Within HSE06@PBE, InGaAl2O6 (space group R3) is found to have a theoretical band gap of 4.48 eV. Within HSE06 hybrid DFT, M'-TaYO4 (ε_biax = -0.75% in the (001) plane) is found to have a theoretical band gap of 5.60 eV. As measured, TaYO4 (P2/c) has an optical gap of 5.1 eV (at an unstated temperature, from absorption and luminescence, on a powder).